r²SCAN predicts that Ru$_{3}$Ba$_{2}$O$_{8}$ [C2/m, monoclinic] has a largest atom-resolved magnetic moment of 1.01 Bohr magnetons and a saturation magnetic polarisation J$_{s}$ of 0.00 T.

r2SCAN+rVV10 gives Bi$_{3}$Te$_{4}$ [R-3m, rhombohedral] an elongation of the equilibrium crystal habit of 1, a flatness of the equilibrium crystal shape of 2.09, a Wulff area fraction of the main facet family of 38 %, a mean specific surface energy of the Wulff polyhedron of 0.282 J m-2, an energy of formation for a particle 5 nanometres in size of -0.104 eV/atom and a sphericity of the equilibrium crystal shape of 0.86.

r²SCAN predicts that Ga$_{8}$La$_{3}$ [Immm, orthorhombic] has an average volume per atom of 22.1 Å³ per atom.

PBEsol predicts that AlZnHf [Imma, orthorhombic] has a ΔE$_{f}$ of -0.39 eV/atom.

DD-r2SCANH with spin-orbit coupling predicts that potassium bismuth disulfide [R-3m, rhombohedral] has a calculated energy gap of 1.83 eV. In experiments on it, the band gap is 1.55 eV (powder, diffuse reflectance).

r2SCAN+rVV10 gives C6H8N4S [P21/c] a self-trapping energy E$_{ST}$ of a hole of 0.303 eV and a self-trapped hole level depth of 0.74 eV.

r2SCAN+U (on a learned potential's structures, which DFT didn't relax again where its forces were small, with any size correction from that potential's own relaxations) predicts that BaNi$_{2}$As$_{2}$O$_{8}$ [R-3, rhombohedral] has a migration energy E$_{m}$ of Cu_i along the easiest route of 0.461 eV.

r²SCAN gives ZnPtY [Pnma, orthorhombic] a ΔE$_{f}$ of -1.04 eV/atom.